Computed values

r²SCAN+rVV10 run on C16H16CdO10S in C2 finished: V/N = 9.6 Å3/atom [measured: volume 10.08 Å³/atom (295 K, diffraction)]